First-principles data

Sr2BiTe2 in Pmn21 / r2SCAN+rVV10 / atomic volume 37 Å³ per atom
RbNbO3 in R3m / r2SCANh / atomic volume 14 Å³ per atom [experiment: RbNbO3 (P-1): volume = 17.24 Å³/atom (diffraction)]
Li2Sm2CS2 in R-3m / PBE / atomic volume 18 Å³ per atom
CuAuSn2 in P-3m1 / PBEsol / atomic volume 20 Å³ per atom
Ta3Os3BeSi2 in P-62m / r²SCAN / atomic volume 14 Å³ per atom
MgMnPF in P4/nmm / r²SCAN / atomic volume 18 Å³ per atom
CsNO2 in Cmcm / r2SCAN+rVV10 / atomic volume 20 Å³ per atom
CuMgO2 in P4/mmm / r2SCAN+rVV10 / atomic volume 10 Å³ per atom